{"formula": "BaCu3Ge2 (barium copper germanide)", "sg": "No. 12", "xc": "r2SCAN", "calculated Eg [eV]": 0.0}
{"formula": "Ca6ZrO8", "sg": "Fm-3m", "xc": "an optimally tuned hybrid with spin-orbit coupling", "calculated Eg [eV]": 6.9}
{"formula": "Cu2 Hg1 S4 Si1", "sg": "No. 121", "xc": "HSE06", "calculated Eg [eV]": 1.6}
{"formula": "BaYCuSe3 (barium yttrium copper selenide)", "sg": "No. 63", "xc": "HSE06", "calculated Eg [eV]": 1.8}
{"formula": "Sc4O4SeS2", "sg": "Pc", "xc": "r2SCAN", "calculated Eg [eV]": 2.0}
{"formula": "LaBiTe", "sg": "P4/nmm", "xc": "r²SCAN+rVV10", "calculated Eg [eV]": 0.0}
{"formula": "BaGeS3", "sg": "P21/c", "xc": "HSE06", "calculated Eg [eV]": 3.5}
{"formula": "TbScAgGa3", "sg": "P3m1", "xc": "r2SCAN", "remark": "4f levels left out", "calculated Eg [eV]": 0.0}
{"formula": "CuAlSnSe4 (copper aluminum tin selenide)", "sg": "No. 82", "xc": "r²SCANh", "calculated Eg [eV]": 1.7, "experimental value": "CuAlSnSe4 (tetragonal): band gap 1.9 eV"}
{"formula": "silver aluminum telluride (AgAlTe2)", "sg": "No. 115", "xc": "HSE06", "calculated Eg [eV]": 1.4, "experimental value": "AgAlTe2 (chalcopyrite, I-42d): band gap 2.2 eV"}
{"formula": "ordered Mg0.125Zn0.875Te", "sg": "No. 216", "xc": "DD-RSH-CAM with spin-orbit coupling", "calculated Eg [eV]": 2.5}
{"formula": "perovskite strontium stannate", "sg": "No. 62", "xc": "DD-r²SCANH with spin-orbit coupling", "calculated Eg [eV]": 4.8, "experimental value": "band gap 3.88 eV (powder, optical absorption edge)"}
{"formula": "beta-germanium nitride", "sg": "No. 176", "xc": "an optimally tuned hybrid with spin-orbit coupling", "calculated Eg [eV]": 4.1}
{"formula": "Li2BaPbO4", "sg": "I-42m", "xc": "DD-RSH-CAM with spin-orbit coupling", "calculated Eg [eV]": 4.5}
{"formula": "ordered Mg0.75Cd0.25Se", "sg": "No. 215", "xc": "G0W0 with spin-orbit coupling", "calculated Eg [eV]": 3.7}
{"formula": "B2 Mg1 O6 Zr1", "sg": "No. 148", "xc": "HSE06", "calculated Eg [eV]": 6.1}